Simulation summary

SevenNet-l3i5 (machine-learned potential) gives Cs₃Ag₂Br (P4/mmm, no. 123) a lowest zone-center optical phonon frequency (negative if imaginary) of 17.50 cm⁻¹.
PET-OMat-S (machine-learned potential) predicts that NiSnO₃ (R3̄, no. 148) has a lowest zone-center optical phonon frequency (negative if imaginary) of 138.0 cm⁻¹.
DFT-HSE06 predicts that MgPbSeS (P1, no. 1) has a computed lowest direct bandgap of 2.489 eV.
B1WC gives ordered MgS₀.₂Se₀.₈ (Immm, no. 71) (uniaxial strain ∥ [010]: +2.4%) a computed lowest direct bandgap of 2.906 eV.
MS1 predicts that Mg₄P₆Sb₁₂S (I4̄3m, no. 217) has a DOS within ~0.4 eV of EF of 0.366 states/eV per atom.
vdW-DF-cx gives CoNi₅ (Cmmm, no. 65) a DOS within ~0.2 eV of EF of 1.393 states/eV per atom, a spin polarization ratio near the Fermi energy of -77.38 % and a highest spin moment of any atom of 1.654 μ_B.
DFT-r2SCAN gives Zr₄Ti₂AgIn (Pm, no. 6) a mean atomic volume of 20.4 Å^3/atom.
rVV10 predicts that Ni₃Ag (Pm3̄m, no. 221) has a lowest zone-center optical phonon frequency (negative if imaginary) of 130.8 cm⁻¹.
DFT-r2SCAN predicts that Fr₂KBiH₂F₄ (I4/mmm, no. 139) has an enthalpy of formation of -1.87 eV per atom.
DFT-PBEsol predicts that YGaN₂ (P2/m, no. 10) has a compression modulus of 174 GPa.
PET-OMAD-S (machine-learned potential) predicts that Cu2HgSnSe3Te (Cm) (-1% biaxial strain in the (010) plane) (remark: without LO-TO splitting) has a top zone-centre optical mode of 218 cm⁻¹.
HSE06+D3(BJ) predicts that stibnite-type Bi₂S₃ has a computed band-gap energy of 1.86 eV. Experiment gives Bi2S3 (Pnma) a band gap of 1.3 eV (orthorhombic).
r²SCAN+D3(BJ) predicts that AgBS₂ (C2/c, no. 15) ((001) in-plane biaxial strain of -2%) (remark: doubtful: it relaxed to a cell whose proportions differ from the given one's by over 8%) has a lowest zone-center optical phonon frequency (negative if imaginary) of 14.71 cm⁻¹.
DFT-PBEsol predicts that alpha-cristobalite GeO₂ (P4₁2₁2, no. 92) ((110) in-plane biaxial strain of +1%) has a computed band-gap energy of 3.38 eV. As measured, unstrained GeO2 (rutile, P42/mnm) has a band gap of 4.6 eV (single crystal, spectroscopic ellipsometry).
r²SCAN+D3(BJ)-ATM gives ZrNbSn (I4/mmm) a DOS within ~0.2 eV of EF of 0.520 states/eV per atom.
TM gives Hf₂PtSe₃Te₃ (Cm, no. 8) (uniaxial ε_[010] = -3%, ε⊥ = 0) a computed lowest direct bandgap of 0.231 eV.
PET-OMAD-S+D3(BJ) (machine-learned potential) predicts that BeZn₂CdSe₄ (P4̄2m, no. 111) has a compression modulus of 67 GPa.
rev-vdW-DF2 predicts that SnPbYI₇ (Cm, no. 8) has an enthalpy of formation of -1.27 eV per atom.
HSE12s gives hcp Ag (P6₃/mmc, no. 194) a lowest zone-center optical phonon frequency (negative if imaginary) of 68.39 cm⁻¹.
DFT-PBEsol predicts that MgIn2S4 (I-42m) has a mean atomic volume of 24.7 Å^3/atom. Experiment gives MgIn2S4 (Fd-3m) a volume of 21.80 Å³/atom (diffraction).
PET-OMat-S+D3(BJ) (machine-learned potential) predicts that BeCdZnTe₂Se (C2, no. 5) has a lowest zone-center optical phonon frequency (negative if imaginary) of 40.52 cm⁻¹.
vdW-DF2 predicts that Ti2PdAg (Fm-3m) has an enthalpy of formation of -0.11 eV per atom.
PET-OMat-S (machine-learned potential) predicts that LaAgGa₂Al (I4̄m2, no. 119) has a mean atomic volume of 20.8 Å^3/atom.
PBEsol+SOC gives Nb₂Co₃Ni₃ (C222, no. 21) a DOS within ~0.4 eV of EF of 1.044 states/eV per atom, a highest spin moment of any atom of 0.960 μ_B and a maximum absolute site-resolved orbital moment m_orb of 0.052 μ_B.
optB88-vdW gives Cu₃SbTe₄ (I4̄2m, no. 121) a DOS within ~0.2 eV of EF of 0.431 states/eV per atom.
HSE12s predicts that Ag3TiF7 (R3m) (+2% uniaxial strain along [11-20]) has a computed lowest direct bandgap of 3.887 eV.
HSE06+BSE gives ordered Mg₀.₇₅Cd₀.₂₅O (R3̄m, no. 166) an exciton binding energy (lowest direct state) of 0.670 eV and a refractive index n at 589 nm with electron-hole interaction of 1.942.
DFT-r2SCAN predicts that SnGe₂ (Imm2, no. 44) has an enthalpy of formation of 0.04 eV per atom.
DFT-r2SCAN predicts that CoSn₂ (Fm3̄m, no. 225) ((001) in-plane biaxial strain of -0.5%) has a mean atomic volume of 19.2 Å^3/atom. Measurements on unstrained CoSn2 (I4/mcm) find a volume of 18.42 Å³/atom (diffraction).
vdW-DF3-opt1 predicts that BaMg₄Ga₂Pb (P4/mmm, no. 123) has a DOS within ~0.2 eV of EF of 0.357 states/eV per atom.
r²SCAN+rVV10 gives PtSiS₃ (C2/m, no. 12) a computed band-gap energy of 1.79 eV.
optB88-vdW gives WTi₂VC₄ (R3m, no. 160) (remark: doubtful: it includes the strain energy of another functional's geometry) an enthalpy of formation of -0.61 eV per atom.